Calculated properties

crystal & symmetry & case & functional & remark & result & experiment \\
\hline
KAs2 & Fd-3m & - & MACE-MPA-0 (machine-learned potential) & - & V/N 24.2 Å³/atom & - \\
ScGaN2 & R-3m & - & DFT-PBEsol & without LO-TO splitting & highest phonon wavenumber at q = 0 (without LO–TO splitting) 638 cm⁻¹ & - \\
CdZn2S3 & P3m1 & - & CHGNet 0.3.0 (machine-learned potential) & - & V/N 22.2 Å³/atom & - \\
Gd2Pd2Pb & P4/mbm & - & PBE+U & - & magnetic moment per atom 2.93 Bohr magnetons per atom & - \\
YAlGa & Cmcm & - & DFT-PBEsol & - & ΔHf -0.60 eV/atom & - \\
MoCo2 & Fd-3m & (001)-plane biaxial strain: -1.2% & DFT-PBEsol & - & magnetic moment per atom 0.35 Bohr magnetons per atom & - \\
Al2InGa3N6 & P31m & - & DFT-PBEsol & - & calculated minimum direct energy gap 2.085 eV & - \\
Hf3ZrSe8 & C2/m & +2% biaxial strain in (100), no Poisson relaxation & PBE+D3(BJ) & doubtful & electron effective mass m* 0.47 m0 & - \\
Sr3Al2Sn2 & Immm & (001)-plane biaxial strain: +1.5% & DFT-PBEsol & - & V/N 31.6 Å³/atom & unstrained Sr3Al2Sn2 (Immm): volume 31.21 Å³/atom (diffraction) \\
beta-GaAlO3 & - & - & MACE-MPA-0+D3(BJ) (machine-learned potential) & - & V/N 10.2 Å³/atom & - \\
TaNbCN & Pmm2 & +3% uniaxial strain parallel to [010] & DFT-r2SCAN & - & largest Nb–ligand distance in the first coordination shell 2.275 angstrom; mean strain normal to the load axis -0.650 % & - \\
Li2RbBiI6 & Fm-3m & - & DFT-PBEsol & - & V/N 51.7 Å³/atom & - \\
Sr2HfZrO6 & Pmna & - & DFT-PBE & - & calculated electronic band gap 3.74 eV & - \\
Hf2CoPt3Si4 & P-4m2 & (001)-plane biaxial strain: +4.5% & DFT (LDA) & - & magnetic moment per atom 0.08 Bohr magnetons per atom & - \\
tetragonal CaCl2 & - & at a pressure of 1.5 GPa & DFT-PBEsol & - & calculated minimum direct energy gap 5.229 eV & CaCl2 (Pnnm) at ambient pressure: band gap 10.5 eV (single crystal, XPS and quantum yield) \\
Al3P2As & P3m1 & +2.4% biaxial strain in the (0001) plane & DFT (LDA) & - & electron effective mass m* 0.32 m0 & - \\
fluorite-type SrF2 & - & - & PBEsol+U & - & calculated minimum direct energy gap 6.718 eV & - \\
VW2MoSi8 & P2/m & (010)-plane biaxial strain: -2% & WC & - & DOS near EF (about ±0.4 eV) 0.240 states/eV per atom & - \\
hexagonal InFeO3 & P63/mmc & - & PW91 & - & V/N 12.3 Å³/atom & volume 11.67 Å³/atom (296 K, diffraction) \\
Na3H6AsO7 & R3 & - & MACE-MPA-0 (machine-learned potential) & - & lowest ω_opt(Γ) (< 0 if imaginary) 112.4 cm⁻¹ & - \\
SmLa & R-3m & - & PET-OMat-S (machine-learned potential) & - & incompressibility 27 GPa & - \\
SrLa & P-6m2 & - & AM05 & - & incompressibility 22 GPa & - \\
cubic SrTiO3 & Pm-3m & +2% uniaxial strain along [001], other dimensions held & B3LYP & - & calculated electronic band gap 3.45 eV & unstrained SrTiO3 (Pm-3m): band gap 3.2 eV (bulk) \\
SnSi2 & Cm & +1.2% uniaxial strain parallel to [100] & DFT-PBEsol & - & largest Si–ligand distance in the first coordination shell 2.595 angstrom; mean strain normal to the load axis -0.301 % & - \\